Task: estimate the rSCAN result for the point defect Al_Ga^{0} (site 1 of 6) in Ga6AlAs7 (gallium aluminum arsenide) in Cm, #8 (42-atom simulation cell, with respect to the elemental phases) (remark: doubtful: it includes the strain energy of another functional's geometry).
Answer: formation energy -0.35 eV

Task: estimate the PBE+D3(BJ) result for a 2D form of MoReSe4 (molybdenum rhenium selenide) in Cm, #8 (1L nanosheet).
Answer: mean nearest-neighbour distance 2.518 Å, z_max − z_min of the atomic positions 3.621 Å, unit-cell parameter a 3.204 Å and cell parameter along the b axis 5.714 Å

Q: What does PET-OMAD-S (machine-learned potential) give for AuCuSn2 intermetallic in P-3m1, #164?
A: The cell volume per atom is 20.3 A^3/atom.

Task: estimate the revPBE+D3(BJ) result for the (010) face of LiAsSe2 in Cc, #9 (slab thickness = 10.8 Å).
Answer: electron affinity χ 4.23 eV

Task: estimate the GGA-PBE result for the point defect v_Ge^{0} (site 5 of 7) in SiGe7 in Cm, #8 (32-atom simulation cell).
Answer: mean density of states in a window of roughly ±0.4 eV centred on E_F 0.149 states/eV per atom

Task: estimate the r²SCAN result for the (100) surface of VWN2 in Imm2 (7.1 Å film).
Answer: E_vac − E_F 4.64 eV

Task: estimate the PW91 result for Te substituting for Sb in CsHgSb in P63/mmc (1 in 8) (remark: doubtful: it includes the strain energy of another functional's geometry).
Answer: substitutional energy -0.48 eV

Task: estimate the WC result for the (11-20) face of PbSnTe2 (lead tin telluride) in R-3m, #166 (slab thickness = 9.0 Å) (remark: doubtful: it includes the strain energy of another functional's geometry).
Answer: surface energy per unit area 0.38 J/m2

Task: estimate the HSE06@PBE result for the point defect P_N^{0} in B4PN3 in P-43m, #215 (64-atom simulation cell).
Answer: calculated largest E_g near the Fermi energy 2.527 eV and calculated energy of the lowest unoccupied state relative to the highest occupied state 2.527 eV

Q: What does GGA-PBE give for a 2D form of Pt4Te5S3?
A: The calculated electronic band gap is 0.68 eV.

Task: estimate the r²SCAN result for a film, in (100) orientation, of bismuth arsenide (ca. 11 Å thick, outermost arsenic exchanged for antimony).
Answer: E_vac − E_F 4.13 eV

Q: What does r2SCAN+rVV10 give for the (110) surface of MnP-type NiSi in Pnma (7.0 Å film)?
A: The E_vac − E_F is 4.74 eV.
In the lab, NiSi (Pnma) shows a work function of 4.82 eV.

Task: estimate the PET-MAD-S 1.6 (machine-learned potential) result for the (11-20) face of cesium dichloroiodide in R-3m, #166 (slab thickness = 6.0 Å).
Answer: surface energy per unit area 0.08 J/m2

Task: estimate the r²SCAN result for CdPb2Hg3S3Se3 in P31m (remark: doubtful: it includes the strain energy of another functional's geometry).
Answer: CdHgSSe–PbHgSSe mixing energy (P3m1 endmembers as reference) 5.572 meV/atom

Task: estimate the GGA-PBEsol result for a 2D form of HfNbS4 (hafnium niobium sulfide) in P2/m, #10 (1L nanosheet) (remark: doubtful: it includes the strain energy of another functional's geometry).
Answer: formation energy from the elements -1.30 eV atom⁻¹

Q: What does LDA give for the (001) face of B1 tantalum carbide (slab thickness = 9.0 Å)?
A: The surface energy per unit area is 2.10 J/m2.
As measured, TaC (phase not stated) has a mean surface energy of 1.29 J/m² (1373 K).

Q: What does GGA-PBE give for Ag2Cd intermetallic in Immm, #71?
A: The unit-cell parameter a is 3.044 Å, the cell parameter along the b axis is 4.133 Å, the length of lattice vector c is 8.957 Å, the mass density is 9.671 g/cm^3, the mean nearest-neighbour distance is 2.964 Å and the smallest interatomic separation is 2.959 Å.

Q: What does GGA-PBE give for rhombohedral germanium selenide?
A: The calculated largest E_g near the Fermi energy is 0.495 eV and the calculated energy of the lowest unoccupied state relative to the highest occupied state is 0.495 eV.
In experiments on GeSe (orthorhombic distorted rocksalt, Pnma), the band gap is 1.1 eV.

Task: estimate the r²SCAN result for orthorhombic zirconium ruthenium phosphide.
Answer: mean density of states in a window of roughly ±0.4 eV centred on E_F 0.513 states/eV per atom

Q: What does rev-vdW-DF2 give for scacchite (manganese(II) chloride) in R-3m, #166 (remark: not the ground state)?
A: The magnetization M is 1.67 Bohr magnetons per atom.

Q: What does r2SCAN+rVV10 give for the point defect Cl_O in magnesium chromite in I41/amd, #141 (1 of 16 replaced) (remark: doubtful: it includes the strain energy of another functional's geometry)?
A: The substitutional energy is 4.72 eV.

Q: What does SCAN give for the (100) face of InGa2Al2P5 (indium gallium aluminum phosphide) in Imm2, #44 (slab thickness = 7.8 Å) (remark: doubtful: it includes the strain energy of another functional's geometry)?
A: The surface energy per unit area is 0.91 J/m2.

Q: What does GGA-PBE give for LiBC in P63/mmc?
A: The cell volume per atom is 7.6 A^3/atom.

Task: estimate the HSE result for the point defect In_Cd in zincblende cadmium telluride (1 of 16 replaced).
Answer: largest single-site spin moment (m_max) 0.099 Bohr magnetons

Q: What does PBE0@PBE give for a 2D form of Cd4I3Br3Cl2?
A: The calculated electronic band gap is 4.40 eV.

Q: What does r²SCAN give for the point defect Al_Ti^{0} in TiV3Al2C2 (titanium vanadium aluminum carbide) in P3m1, #156 (32-atom simulation cell, with respect to the elemental phases)?
A: The formation energy is 1.73 eV.

Q: What does GGA-PBE give for the (010) face of FeNiB2 (iron nickel boride) in Amm2, #38 (slab thickness = 5.8 Å)?
A: The mean density of states in a window of roughly ±0.2 eV centred on E_F is 0.632 states/eV per atom, the electron spin polarization in an energy window around E_F is -20.59 % and the largest single-site spin moment (m_max) is 2.014 Bohr magnetons.

Task: estimate the rigid-ion Morse (force field) result for BaSrTiSnO6 in Pmmm.
Answer: bulk modulus B 160 GPa

Task: estimate the r²SCAN result for the point defect Mo_Al (site 2 of 2) in Al2InGaO6 (aluminum indium gallium oxide) in R3, #146 (1 of 8 replaced).
Answer: net spin magnetic moment per cell 3 Bohr magnetons

Task: estimate the r²SCAN result for α-tin selenide (remark: doubtful: it includes the strain energy of another functional's geometry).
Answer: formation energy from the elements -0.44 eV atom⁻¹
Experiment gives it a formation enthalpy of -88.7 kJ/mol (298.15 K).

Task: estimate the SCAN result for the point defect Br_S (6-fold site) in copper chromium disulfide in R3m, #160 (1 of 14 replaced).
Answer: calculated largest E_g near the Fermi energy 0.883 eV and calculated energy of the lowest unoccupied state relative to the highest occupied state 0.000 eV
In experiments on CuCrS2 (R3m), the band gap is 0.83 eV (nanostructure, UV-vis-NIR absorption).

Task: estimate the rev-vdW-DF2 result for the point defect I_Se in WMoSe2Te2 in P-6m2, #187 (1 of 8 replaced).
Answer: unit-cell parameter a 3.432 Å, length of lattice vector c 13.69 Å, avg. dopant–NN distance (3 neighbors) 2.800 Å and change in cell volume per atom 1.722 %